ordered Ta1.5Nb1.5Te (R32), superlattice, 1/1 stacking | r2SCAN meta-GGA | formation energy -0.09 eV/atom
SnSeS (P3m1), superlattice, 2/2 stacking | MVS | hole mass (harmonic mean over directions) 1.442 m_e
Ta2VFe (P4/mmm) | WC | formation energy -0.14 eV/atom
Sc2CoNiZn2 (Pmma), superlattice, 2/2 stacking | DFT (PBEsol) | formation energy -0.38 eV/atom
CoSi (Pnma) | SOGGA | density of states within about 0.4 eV of the Fermi level 0.543 states/eV per atom
OsMnSn4 (I422) | SevenNet-0 (machine-learned potential) | formation energy 0.00 eV/atom
rutile NbO2 (P42/mnm) | MACE-MPA-0 (machine-learned potential) | volume 12.2 Å³/atom [observed: NbO2 (I41/a): volume = 11.72 Å³/atom (diffraction)]
quaternary Heusler MnFeCoGa (F-43m), 1 + 1 superlattice | DFT (PBEsol) | formation energy -0.15 eV/atom
HfNbSi2C4 (Pm), 1 + 1 superlattice | DFT (PBEsol) | formation energy -0.01 eV/atom
PtAlIn (P4/mmm), superlattice, 2/2 stacking | DFT (PBEsol) | density of states within about 0.4 eV of the Fermi level 0.379 states/eV per atom
Hf4Cr2ZnCd (Pmmm), 1 + 1 superlattice | r²SCAN+rVV10 | formation energy 0.04 eV/atom
Sn3SSeTe (Imm2) | PET-OMat-S (machine-learned potential) | formation energy -0.36 eV/atom
Zr3Ta3Ir2 (R32) | MS2 | density of states within about 0.4 eV of the Fermi level 0.814 states/eV per atom
CsKBa2Sb2 (P-6m2), superlattice, 2/2 stacking | DFT (PBEsol) | calculated band gap 0.34 eV
Ta4WRu3 (P4/mmm) | PET-MAD-S 1.6 (machine-learned potential) | bulk modulus 200 GPa
BaGaSb (P3m1) | RPA@r²SCAN | formation energy -0.80 eV/atom
Y4C2SeS (R3m), superlattice, 1/1 stacking | HSE06 hybrid DFT | calculated band gap 1.02 eV
Li2MnBr2Cl2 (Pmm2), superlattice, 2/2 stacking | HSE06 hybrid DFT | largest spin moment on one atom 4.584 μB
LaPt4 (I4/mmm) | r2SCAN meta-GGA | reflectance at 589 nm 56.93 % | refractive index at 589 nm 3.523 | extinction coefficient at 589 nm 3.501 | refractive index at 193 nm 1.367 | extinction coefficient at 193 nm 2.111
TaFeNi2 (P4/mmm) | OFR2 (remark: doubtful: it includes the strain energy of another functional's geometry) | formation energy -0.22 eV/atom
ScSe2 (P4/nmm) | r2SCAN meta-GGA | density of states within about 0.4 eV of the Fermi level 0.173 states/eV per atom
La4MgAgPb2 (P4/mmm), superlattice, 1/1 stacking | r2SCAN meta-GGA | volume 30.8 Å³/atom
GdLuO3 (P-3m1), superlattice, 2/2 stacking | DFT (PBEsol) | magnetic moment 1.40 μB/atom
NaAlTe2 (P-3m1) | DFT (PBEsol) | formation energy -0.62 eV/atom
Rb2Pt3Se2S2 (Fmm2), superlattice, 1/1 stacking | r2SCAN meta-GGA | mean distance from Se to its 3 nearest neighbours 2.477 Å
ordered PdAl0.5Ga0.5 (P4/mmm), superlattice, 2/2 stacking | r2SCAN meta-GGA | bulk modulus 161 GPa
SrAuSi (P-6m2) | SevenNet-l3i5 (machine-learned potential) | volume 25.2 Å³/atom
Zn2HfSnO6 (R3), superlattice, 1/1 stacking | r2SCAN meta-GGA | formation energy -2.37 eV/atom
MnSeS (P3m1), superlattice, 1/1 stacking | mBEEF | density of states within about 0.4 eV of the Fermi level 0.196 states/eV per atom | spin polarisation near the Fermi level 73.09 % | largest spin moment on one atom 3.334 μB
Al3BiTe2 (I4/mmm) | r2SCAN meta-GGA | formation energy -0.09 eV/atom
In3GaTe2S2 (Pm) | PBEsol+D3 | calculated band gap 0.77 eV
CaTlSCl, sheet, two layers, parallel, Tl over Ca | HSE06 hybrid DFT | calculated smallest direct gap 1.884 eV